DFT (r2SCAN) gives Sc2TiO5 (Pnma) a total magnetic moment per atom of 0.00 μB/atom. hybrid DFT (HSE06) gives the silver zinc indium telluride AgZn2InTe4 (I-42m, No. 121) a calculated band gap Eg of 1.52 eV. PBE0 predicts that the calcium zinc fluoride CaZnF4 (I41/a, No. 88) has a ΔHf of -3.29 eV/atom. DD-r2SCANH with spin-orbit coupling gives Ag2InBS4 (I-4, No. 82) an energy by which the lowest direct gap exceeds the band gap with the DD-r2SCANH functional of 0.25 eV. DFT (r2SCAN) gives the Fe-Co-Al compound Fe2CoAl (Pmmm, No. 47) a total magnetic moment per atom of 1.57 μB/atom. r2SCAN, intrinsic part, bands filled at 300 K predicts that ThSbSe (P4/nmm, No. 129) has a σSH (r2SCAN, spin ∥ spin current) of 68 ħ/e S/cm and a spin Hall conductivity σSH from the r2SCAN meta-GGA of -51 ħ/e S/cm. AMSET without the carriers' screening of phonons (r2SCAN's bands fitted to HSE06's, with spin-orbit coupling) gives the barium molybdenum oxide Ba3Mo2O9 (R-3c, No. 167) a fraction of electron scattering due to polar phonons in the pure crystal at 900 K of 98 %, an AMSET peak σS² along the most favourable axis divided by σS² along the least favourable axis at equal n-type doping and 900 K of 1.8, a peak n-type thermoelectric power factor S²σ at 900 K along the most favorable axis, from AMSET of 0.7 μW/(cm K²), an AMSET n-type conductivity at 900 K for n = 10¹⁹ cm⁻³ of 0.00 S/cm and an AMSET-calculated mobility at 900 K for an electron concentration of 10¹⁹ cm⁻³ of 0.0 cm²/Vs. DFT (r2SCAN) predicts that the scandium indium sulfide Sc3InS6 (C2, No. 5) has a G of 36 GPa and an E-modulus of 90 GPa. hybrid DFT (HSE06) gives Li8TaNb7O24 (R3) a mass density of 5.01 g/cm^3 and a formation energy with respect to competing phases of 1 meV/atom. r2SCAN+D4 predicts that 1T-ZrTe2 has a total magnetic moment per atom of 0.00 μB/atom. DFT (r2SCAN) predicts that MnPd2As (Fm-3m) has a 1/α at 30.4 nm (TDDFT) of 13.9 nm, a 1/α at 58.4 nm (TDDFT) of 8.8 nm, a TDDFT reflectance at 30.4 nm of 0.99 % and a TDDFT reflectance at 58.4 nm of 9.4 %. r2SCANh predicts that the copper magnesium indium selenide CuMg2InSe4 (Cm, No. 8) has a calculated smallest direct band-gap energy Eg,dir of 0.89 eV, a mass density of 4.44 g/cm^3 and a formation energy with respect to competing phases of 32 meV/atom. r2SCAN+rVV10 gives the lead indium sulfide PbIn2S4 (Pnma, No. 62) a lattice thermal conductivity κa at room temperature from r2SCAN BTE calculations of 0.61 W/mK, a κph(300 K) parallel to b from the Peierls–Boltzmann equation at the r²SCAN level of 1.07 W/mK, a lattice contribution to the c-axis thermal conductivity at room temperature from Boltzmann transport theory at the r2SCAN level of 0.61 W/mK, a phonon MFP at 50% of cumulative κL at room temperature from the Boltzmann transport equation with r2SCAN of 3.1 nm, an isotropic average of the lattice thermal conductivity tensor at room temperature without isotopic disorder (phonon Boltzmann equation, r2SCAN meta-GGA) of 0.76 W/mK and a τ_4ph⁻¹/τ_tot⁻¹ for heat-carrying modes (r2SCAN-BTE, T = 300 K) of 19.7 %. r2SCAN+rVV10 predicts that the calcium mercury selenide Ca2HgSe3 (Cc, No. 9) has an average volume per atom of 32.8 A^3/atom. DFT (r2SCAN) gives the (001) surface of CaRuO4 (P-1) a surface formation energy of 0.48 J m-2. Eliashberg theory (on r2SCAN's linear response, with PBEsol's spin-orbit correction) gives Y2HfN3 (Immm) a λ⟨ω²⟩ (r2SCAN, with any SOC correction) of 727 meV² and an ω_log (r2SCAN, with any SOC correction) of 32.7 meV. Boltzmann equation in r2SCAN+rVV10 gives the lithium copper gallium telluride LiCuGa2Te4 (I-4, No. 82) a proportion of κL due to wave-like phonon tunnelling at room temperature (Boltzmann equation, r2SCAN) of 1.00 %, a ratio of maximum to minimum directional lattice thermal conductivity at room temperature from the Boltzmann transport equation with the r2SCAN functional of 1.03, a lattice thermal conductivity along the least conductive direction at room temperature (BTE, r2SCAN) of 7.69 W/mK, a mean ratio of phonon line width to phonon frequency at room temperature (DFT-BTE, r2SCAN) of 1.40 % and an average lattice thermal conductivity at room temperature (r2SCAN+rVV10) of 7.76 W/mK. DFT (r2SCAN) predicts that Cr2SiB2 (Cmmm, No. 65) has an average volume per atom of 8.8 A^3/atom. DFT (r2SCAN) gives Mg2HgZn2Se5 (I-4m2) an average volume per atom of 25.4 A^3/atom. r2SCAN, for the best-conducting or the mean polarisation predicts that the Ba-Au-Sn compound BaAu2Sn2 (P4/nmm, No. 129) has an energy of the lowest-lying plasmon mode for the most conducting or the mean polarization of 11.09 eV. DFT (r2SCAN) predicts that the (11-20) facet of Ba-Pd-Sn compound Ba2PdSn6 (P-3m1, No. 164) has a work function φ of 3.52 eV. DFT (r2SCAN) predicts that double perovskite La2NiPtO6(11-3) has a surface formation energy of 1.47 J m-2. DFT (r2SCAN) gives CaAu5Cd (I-4m2) a bulk modulus of 106 GPa. hybrid DFT (HSE06) predicts that the cadmium beryllium selenide Cd3BeSe4 (I-42m, No. 121) has a BTE-calculated κ_latt in the direction of easiest heat flow at room temperature (DFT-HSE06) of 5.83 W/mK. r2SCAN, by a search for non-collinear orders gives CoNb3S6 (P6322) a net magnetisation with non-collinear spins allowed of 0.00 μB per formula unit. DFT (r2SCAN) gives the barium lutetium oxide Ba3Lu4O9 (R3, No. 146) (remark: without LO-TO splitting) a highest Γ-point phonon frequency of 672 cm⁻¹. hybrid DFT (HSE06) gives Sr2ZnMoO6 (P21/c) a calculated band gap Eg of 3.66 eV. As measured, Sr2ZnMoO6 (I4/m) has a band gap of 2.7 eV (powder, diffuse reflectance). DFT (r2SCAN) gives Na2TeO3 (P21/c, No. 14) a ΔHf of -1.63 eV/atom. In experiments on it, the formation enthalpy is -1003 kJ/mol. DFT (r2SCAN) predicts that the calcium chromium nitride Ca5Cr2N7 (P-1, No. 2) has a mass density of 3.38 g/cm^3, a formation energy with respect to competing phases of -14 meV/atom and an energy of cohesion of 4.82 eV/atom. DFT-LDA predicts that the lead mercury selenide PbHgSe (Cmme, No. 67) has an average volume per atom of 26.1 A^3/atom. Boltzmann equation in the hybrid HSE06, with O's mass set to 32.3 predicts that the barium tin oxide BaSn2O5 (Pbam, No. 55) (temperature: 300, mass of: O, mass: 32.3) has a relative coherence contribution to the lattice thermal conductivity at room temperature (BTE, HSE06, mass of one element modified) of 6.97 %, a 4ph share of the total scattering rate of heat-carrying phonons at room temperature (HSE06 phonon BTE, mass substitution on one element) of 3.7 %, a Λ50% of κL accumulation (300 K, BTE, HSE06, one element's mass changed) of 55.4 nm, a κ_lat(300 K) along the a axis from the BTE with HSE06 force constants and mass substitution on one element of 4.52 W/mK, a κL along b at room temperature (BTE, HSE06, one element's mass modified) of 6.75 W/mK and a c-axis κL at room temperature (HSE06, phonon BTE, one element's mass modified) of 6.48 W/mK. DFT (r2SCAN) predicts that the Cu-Zn-Ga compound Cu4Zn3Ga2 (P4/mmm, No. 123) has a total magnetic moment per atom of 0.00 μB/atom.